Experimentally, K1 O12 P3 Sn4 (R3c) has a volume of 16.74 Å³/atom (293 K, diffraction). K1 O12 P3 Sn4 in R3c was studied in PBE, where its V/N equals 18.5 Å³ per atom. Within r2SCAN, a (100) slab of iridium palladium silicide IrPdSi2 in Pmn2_1 (5.3 Å thick film) (remark: doubtful: it includes the strain energy of another functional's geometry) is found to have a surface formation energy of 1.92 J/m². Within r2SCAN, a neutral As-on-Os antisite defect in omeiite (OsAs2) (supercell of 24 atoms) is found to have an avg. 1NN radial relaxation around the defect (+ outward, − inward) of 0.113 Å and a largest atomic shift in the host crystal of 0.161 Å. The (010) surface of LaAsTe in Pnma (8.3 Å film) was studied in PBEsol, where its IP equals 4.00 eV. Within r2SCAN, ordered Sn0.25Si0.25Ge0.5 in P-4m2 is found to have a V/N of 24.8 Å³ per atom. B2 C1 Se1 in R3m was studied in rev-vdW-DF2, where its reciprocal of the direction-averaged inverse hole effective mass equals 0.364 mₑ. Co2PdNi in R-3m was studied in EAM (force field), where its shear modulus (VRH average) equals 57.26 GPa, its Hill-averaged Young's modulus equals 153.9 GPa, its C11 equals 262.0 GPa, its C12 equals 126.4 GPa, its C13 equals 106.5 GPa and its C33 equals 276.7 GPa. Within rev-vdW-DF2, a Ge atom occupying a Bi lattice site (3-fold site) in alpha-Bi2SeO5 (1 out of 8) is found to have a total spin magnetic moment of the cell of 1.001 Bohr magnetons and a max. atomic spin moment ms of 0.327 Bohr magnetons.